Calculated properties

Formula, Space group, Case, Theory, Remark, Result, experimental value
Sc4InN5, Immm, "neutral N interstitial, 30-atom cell, from the pure elements", PBEsol, doubtful: it includes the strain energy of another functional's geometry, formation energy 2.69 eV, -
Cs2AgAlCl6, No. 225, "neutral Va_Ag, 40-atom supercell", HSE06, -, computed width of the largest electronic gap close to E_F 3.666 eV; computed electronic gap between occupied and empty levels 0.283 eV; M_tot per cell 1 μB; maximum site-projected spin moment 0.139 μB, -
TaNbN, No. 129, "(100) slab, t_film = 7.9 Å", PBE, -, surface energy per unit area 2.35 J/m^2, -
Ga2NAs, No. 156, "(11-20) slab, t_film = 5.4 Å", r2SCAN+rVV10, -, electron affinity (EA) 4.47 eV, -
CoSnO3, No. 155, -, rigid-ion Morse (force field), -, isotropic shear modulus μ (Hill approximation) 73.81 GPa; VRH-averaged elastic modulus E 190.8 GPa; elastic modulus C11 253.8 GPa; elastic modulus C12 106.2 GPa; elastic modulus C13 95.50 GPa; elastic modulus C33 276.6 GPa, -
alpha-WB, I41/amd, -, PBE, -, cell length a 3.144 angstrom; c-axis length 17.00 angstrom, "a = 3.115, c = 16.92 Å (α-MoB type, tetragonal)"
NaMgAs, No. 129, "(001) slab, t_film = 7.2 Å", PBEsol, -, computed E_gap 1.05 eV, -
MgBe3O4, No. 8, "neutral Va_Be (site 1 of 3), 32-atom supercell", PBE, doubtful, M_tot per cell 2 μB, -
InP, -, -, GFN1-xTB (tight binding), -, atomic volume 26.7 Å3/atom, volume 25.41 Å³/atom (diffraction)
InI, No. 15, "Cd_In, substitution level 1/14", PBEsol, -, substitutional energy 0.78 eV, -
CaZnCd2O4, No. 111, -, PBE, -, conduction-band effective mass 0.22 m0, -
Si3CGe2, No. 119, "neutral C_Ge, 30-atom supercell", PBEsol, -, average nearest-neighbor outward relaxation at the defect site -0.355 angstrom; largest displacement of a host atom 0.430 angstrom, -